Task: estimate the r2SCAN+U result for NbFe2LiO6 [R-3, no. 148].
Answer: calculated direct band gap 2.78 eV

Q: What does r2SCAN give for ScRbO2 [P63/mmc, no. 194]?
A: The ε_s is 16.7.

Q: What does r2SCAN give for Hf2PbC [P63/mmc]?
A: The net magnetic moment μ is 0.00 μB/atom.

Q: What does r2SCAN give for PbHfO4 [Pca21]?
A: The formation energy from the elements is -2.36 eV per atom.

Q: What does r2SCAN give for inverse spinel magnesium gallate [Imma, no. 74]?
A: The net magnetic moment μ is 0.00 μB/atom.

Experiment gives BN (hexagonal, P63/mmc) a band gap of 6.4 eV (approximate).
Task: estimate the HSE06 result for boron nitride [P-6m2, no. 187].
Answer: calculated bandgap 4.70 eV

Q: What does r2SCAN+rVV10 give for Sr3PbSe4 [Pm-3m]?
A: The calculated bandgap is 1.61 eV.

Task: estimate the r2SCAN+rVV10 result for K3O3N [P-421m, no. 113].
Answer: density 2.30 g/cm³, formation energy ΔE_cp relative to the most competing phases 48 meV/atom and cohesive energy (E_coh) 3.41 eV per atom

Q: What does r2SCAN give for ZnCdMgP2 [P3m1, no. 156]?
A: The V/N is 19.9 Å³/atom.

Q: What does r2SCAN+D4 give for ScCuCl4 [Cmcm, no. 63]?
A: The density is 3.11 g/cm³ and the formation energy ΔE_cp relative to the most competing phases is 56 meV/atom.

Task: estimate the HSE06 result for AcLi2CsF6 [Fm-3m, no. 225].
Answer: calculated bandgap 7.61 eV

Q: What does r2SCAN give for Ce2LiHO3 [Immm, no. 71]?
A: The V/N is 11.9 Å³/atom.

Q: What does r2SCAN+rVV10 give for Th [Fm-3m]?
A: The net magnetic moment μ is 0.00 μB/atom.

Q: What does r2SCAN give for AlBaRbF6 [F-43m, no. 216]?
A: The calculated direct band gap is 8.66 eV.

Task: estimate the r2SCAN result for YAgS2 [I41md, no. 109].
Answer: formation energy from the elements -1.54 eV per atom

Q: What does r2SCAN give for ZnPt5Mg4Ge5 [I-4m2, no. 119]?
A: The solar absorptance α_s (flat surface) is 25 %, the negative of the ratio of the real to the imaginary part of the permittivity at 633 nm is 2.52, the reflectance R at λ = 633 nm is 83 %, the luminous transmittance in daylight (10 nm film) is 57 %, the difference in reflectivity between polarization directions at a wavelength of 633 nm is 1 points and the intermediate principal plasma energy normalized to the largest is 1.

Q: What does r2SCAN+rVV10 give for beryllium fluoride [P41212, no. 92]?
A: The ε_s is 3.3.

Task: estimate the PBE result for Ta3Sn2CsO10 [Amm2, no. 38].
Answer: net magnetic moment μ 0.00 μB/atom

Experimentally, MgSe (zinc blende, F-43m) has a band gap of 4.05 eV (300 K).
Task: estimate the DD-RSH-CAM with spin-orbit coupling result for MgSe [P63/mmc].
Answer: calculated bandgap 3.61 eV

Q: What does r2SCAN give for Ga2GeS [I-42d, no. 122]?
A: The density is 4.59 g/cm³, the formation energy ΔE_cp relative to the most competing phases is 11 meV/atom and the cohesive energy (E_coh) is 3.51 eV per atom.

Measurements on CuScO2 (3-layer polytype, R-3m) find an optical gap of 3.88 eV (powder, UV-vis absorption spectra).
Task: estimate the HSE06 result for hexagonal delafossite copper scandium oxide.
Answer: calculated direct band gap 3.77 eV, density 4.56 g/cm³ and formation energy ΔE_cp relative to the most competing phases -14 meV/atom

Task: estimate the r2SCAN result for NbLaSr2O6 [R3, no. 146].
Answer: calculated direct band gap 4.14 eV

Task: estimate the RPBE against the same mixture result for Ga2PtLi [Fm-3m, no. 225] (compare: mixture).
Answer: RPBE energy relative to the mixture of competing phases 13 meV/atom

As measured, Na2W4O13 (P-1) has a formation enthalpy of -4146 kJ/mol.
Q: What does a learned potential, on a structure that the potential relaxed and DFT didn't give for sodium tetratungstate [C2, no. 5]?
A: The volume after relaxation with a machine-learning interatomic potential instead of DFT is 13.64 Å³/atom, the E_f (MLIP energy and geometry, not DFT-relaxed) is -2.260 eV per atom and the MLIP energy above competing phases (MLIP-relaxed structure, no DFT relaxation) is 6 meV/atom.